DFT results

AM05 run on Pd3Ni5 [Pm, No. 6] finished: calculated band gap Eg = 0.00 eV
revPBE run on WTaS4, sheet finished: calculated band gap Eg = 0.00 eV
PW91 run on NbO2, 2D slab, uniaxial ε = +1.6% along the shortest lattice translation finished: calculated band gap Eg = 0.00 eV
HSE06@PBE run on In2SeS [P-6m2] finished: calculated band gap Eg = 1.16 eV
GW (G0W0@PBEsol) run on tetragonal BaTiO3, +0.5% strain applied along the [001] axis finished: calculated band gap Eg = 3.43 eV [experimental value: unstrained BaTiO3 (perovskite, P4mm): band gap 3.3 eV (approximate)]
GGA-PBE run on GeTaVS6, sheet, +1.5% uniaxial strain in its plane, at right angles to a shortest lattice vector finished: calculated band gap Eg = 0.25 eV
HSE run on ordered In0.5Al0.5Sb [P3m1, No. 156], (0001) biaxial strain, ε = -0.5% finished: calculated band gap Eg = 1.03 eV
HSE06@PBE run on LaAlTa2S8 [Cm], -3% biaxial strain in the (001) plane finished: calculated band gap Eg = 1.80 eV
HSE06@PBE run on β-InSe, (0001) biaxial strain, ε∥ = +1.6%, ε⊥ = 0 finished: calculated band gap Eg = 0.72 eV [experimental value: InSe (P63/mmc): band gap 1.34 eV (as the energy of the lowest free exciton, at 17 K, by optical absorption, on a single crystal)]
HSE06@PBE run on InAlO3 [R3c, No. 161], (0001) biaxial strain, ε = +1% finished: calculated band gap Eg = 3.69 eV
vdW-DF-C09 run on Co2PtNiSi4 [Pm, No. 6], (010) biaxial strain, ε = +2% finished: calculated band gap Eg = 0.00 eV
HSE run on cubic HfO2 [Fm-3m] finished: calculated band gap Eg = 5.50 eV [experimental value: HfO2 (phase not stated): band gap 5.5 eV]
RPBE run on D03 TaW3 finished: calculated band gap Eg = 0.00 eV
HSEsol run on ScGaP2O8 [P-4, No. 81], (001) biaxial strain, ε = -2% finished: calculated band gap Eg = 6.84 eV
GLLB-SC run on CuPt-ordered In0.5Ga0.5P, (10-10) biaxial strain, ε∥ = -3.6%, ε⊥ = 0 finished: calculated band gap Eg = 1.43 eV [experimental value: unstrained In0.5Ga0.5P (CuPt-ordered, R3m): band gap 1.85 eV (298 K, ordered alloy, smallest gap observed)]
HSE run on Hg6S2Se3Te [P3m1] finished: calculated band gap Eg = 0.00 eV